Simulation summary

| Formula | Space group | System | Theory | Remark | Result | experimental value |
|---|---|---|---|---|---|---|
| orthorhombic LiNbSO | Pmm2, #25 | [100] axis strained uniaxially by -1.6% | PBE | - | longest distance from S to its first shell of neighbours 2.398 Å; mean transverse strain 0.346 % | - |
| trigonal Pb₄C₃Ge | P3m1, #156 | - | rev-vdW-DF2 | - | density 8.863 g/cm³; mean distance to the nearest neighbour 2.373 Å; lattice constant a 3.891 Å; lattice constant c 13.39 Å; mean distance from the Pb site to its first shell of neighbours 2.349 Å | - |
| tetragonal Fe₅Pt₂Ni₃ | P4/mmm, #123 | (001)-plane biaxial strain: +1%, cell clamped out of plane | WC | - | density of states within about 0.2 eV of the Fermi level 0.741 states/eV per atom; spin polarisation near the Fermi level -49.49 %; largest spin moment on one atom 2.782 μB | - |
| orthorhombic V₄Co₄N | Imm2, #44 | -3% [010] uniaxial strain, lateral dimensions fixed | PBEsol | - | mean distance to the nearest neighbour 1.991 Å; shortest distance from N to its first shell of neighbours 1.815 Å; longest distance from N to its first shell of neighbours 1.921 Å | - |
| rhombohedral ordered AlP₀.₅As₀.₅ | R3m, #160 | biaxial ε∥ = +3%, (0001) plane | PBEsol | - | lowest optical phonon at the zone centre (negative if imaginary) 87.76 cm⁻¹; mean electronic relative permittivity 9.139 | - |
| orthorhombic BaCa₂Ti₃O₉ | Cmmm, #65 | at the lattice parameters of BaSr₂Ti₃O₉ | PBEsol | - | mean electron effective mass 0.55 electron masses | - |
| chalcopyrite AgGaS₂ | - | starting from the monoclinic Cc structure | PBE | without LO-TO splitting | highest zone-center phonon frequency 333 cm⁻¹ | highest zone-centre phonon 368.3 cm⁻¹ (E(TO) mode) |
| tetragonal PtCuGa₂ | P4/mmm, #123 | - | PET-OMat-S (machine-learned potential) | - | formation energy -0.29 eV per atom | - |